Simulation summary

Calculations on rock-salt lithium chloride (Fm-3m) with r²SCAN yield an enthalpy of formation of -2.07 eV/atom. In experiments on it, the formation enthalpy is -408.5 kJ/mol (compiled standard enthalpy).

Calculations on F4Li2Sr (I422) with r²SCAN yield a specific capacity for lithium removal in the first oxidation step of 302 mAh/g and a first-step Li uptake capacity of 881 mAh/g.

With r2SCAN+U, we obtain for FeF3 (P-31c) a ρ of 3.90 g/cc and a formation energy with respect to competing phases of 12 meV atom⁻¹. Experimentally, FeF3 (D0_12, R-3c) has a density of 3.52 g/cm³.

Calculations on BCoFe (P4/mbm) with r²SCAN yield a net magnetization of 1.24 μ_B/atom.

Calculations on CoMnSe2 (I-42d) with r²SCAN yield a lattice mismatch strain on Fe(001) (best symmetry-preserving match) of 0.9 %, a minimal coincident interface area (MCIA) with Fe(001) at 2% tolerance of 33 Å², a lattice mismatch strain with Fe(001) for the best simple match that retains symmetry of 0.9 % and a misfit strain for the best simple lattice match to Fe(001) of 0.9 %.

Calculations on Cu2Ni7O9 (I4/mmm) with r²SCAN yield a lattice mismatch strain on Fe(001) (best symmetry-preserving match) of 1.6 %, a minimal coincident interface area (MCIA) with Fe(001) at 2% tolerance of 8.00 Å², a lattice mismatch strain with Fe(001) for the best simple match that retains symmetry of 1.6 % and a misfit strain for the best simple lattice match to Fe(001) of 1.6 %.

Calculations on LiMn2Si2Y (P4mm) with r²SCAN yield a volume per atom of 18.3 Å³ per atom.

Calculations on K6MoO3(SO4)F4 (P3m1) with r²SCAN yield a net magnetization of 0.00 μ_B/atom.

Calculations on TiP-type hafnium phosphide with r²SCAN yield a volume per atom of 18.0 Å³ per atom.

With r²SCAN, we obtain for C2O6SrZn (I-42d) a volume per atom of 13.5 Å³ per atom.

Calculations on BaCaO4Si (P3m1) with r²SCAN yield an enthalpy of formation of -3.25 eV/atom.

With r²SCAN, we obtain for cubic strontium manganite a ρ of 5.81 g/cc, a formation energy with respect to competing phases of 38 meV atom⁻¹ and an atomisation energy per atom of 5.30 eV/atom.

Calculations on Co2O5P (I4_1/amd) with r²SCAN yield a lattice mismatch strain on Fe(001) (best symmetry-preserving match) of 7.5 %, a minimal coincident interface area (MCIA) with Fe(001) at 2% tolerance of 140 Å², a lattice mismatch strain with Fe(001) for the best simple match that retains symmetry of 7.5 % and a misfit strain for the best simple lattice match to Fe(001) of 7.5 %.

Calculations on wurtzite MnO (P63mc) with PBE+U yield a ρ of 4.22 g/cc. In the lab, MnO (Fm-3m) shows a density of 5440 kg/m³ (293 K).

Calculations on TiCo3 (Fm-3m) with r²SCAN yield an enthalpy of formation of -0.15 eV/atom.

Calculations on Ac2BaO4 (I-42d) with PBE yield an enthalpy of formation of -2.98 eV/atom.

With PBEsol+DMFT at 600 K with a fixed double counting, we obtain for NdCr2AsO (I41/amd) (double counting: fixed, kelvin: 600) (remark: 4f levels left out) a relative DMFT spectral weight of the magnetic ions at the poorer gap edge (taken as 0 for no gap or a gap set by a wide band) of 0.0 %.

With PBEsol, we obtain for CeNiP (P6_3/mmc) a log10 of the Kondo temperature TK in K of 3.5, a probability of the Ce 4f⁰ configuration (Kondo model) of 38 % and a mean hybridisation ⟨Δ_4f⟩ from −3 to 0 eV relative to EF of 145 meV.

Calculations on tetragonal CuO2Sr with r²SCAN yield a ρ of 5.78 g/cc, a formation energy with respect to competing phases of 9 meV atom⁻¹, an atomisation energy per atom of 4.77 eV/atom and a N(EF) of 0.05 per eV per atom. Measurements on CuO2Sr (Cmcm) find a density of 5.32 g/cm³ (single crystal, X-ray density).

With r²SCAN, we obtain for Co7Mn4Si4 (P-43m) a ρ of 7.25 g/cc, a formation energy with respect to competing phases of 69 meV atom⁻¹, an atomisation energy per atom of 4.73 eV/atom and a N(EF) of 0.46 per eV per atom.

Calculations on AsCrNdO (P4/nmm) with r²SCAN yield a volume per atom of 18.1 Å³ per atom. Experimentally, it has a volume of 17.49 Å³/atom (300 K, diffraction).

Calculations on Mn4Ni5Be (P4/mmm) with r²SCAN yield a ρ of 7.74 g/cc, a formation energy with respect to competing phases of 17 meV atom⁻¹, an atomisation energy per atom of 4.31 eV/atom and a N(EF) of 0.14 per eV per atom.

With HSE06, we obtain for B2BaO5Sr (I4/mcm) a calculated minimum direct band gap of 5.64 eV.

With r²SCAN, we obtain for SrHfO3 (Pnma) a net magnetization of 0.00 μ_B/atom.

With r²SCAN, we obtain for ordered MnAs0.5P0.5 (R3m) (remark: the magnetic order is undecided) a maximum local moment m_max of 3.69 Bohr magnetons, a μ_0M_s of 0.00 T, an abs((N_↑ − N_↓)/(N_↑ + N_↓)) at EF of 0.0 % and a magnetic energy difference ΔE = E_other − EFM (lowest-energy other order) of -1 meV per magnetic atom.

Calculations on Mn8Na2O9 (I-4m2) with r²SCAN yield a ρ of 4.31 g/cc, a formation energy with respect to competing phases of 119 meV atom⁻¹ and an atomisation energy per atom of 4.58 eV/atom.

With r²SCAN, we obtain for CaZn(CO3)2 (R-3) a net magnetization of 0.00 μ_B/atom.

With r2SCANh, we obtain for BaCrS2 (P4/nmm) a calculated minimum direct band gap of 0.77 eV and a ρ of 4.28 g/cc.

With r2SCAN+U, we obtain for AlFeO3 (R3c) a lattice mismatch strain on Co(0001) (best symmetry-preserving match) of 0.4 %.

With r²SCAN, we obtain for tribarium silicate (I4/mcm) a calculated bandgap energy of 4.01 eV.

Calculations on MnV (Pm-3m) with r²SCAN yield a shear modulus G of 83 GPa and a Young's modulus of 189 GPa.

With r²SCAN, we obtain for manganese silicon nitride (Pna2_1) a minimal coincident interface area (MCIA) with Fe(001) at 2% tolerance of 107 Å² and a misfit strain for the best simple lattice match to Fe(001) of 11.1 %.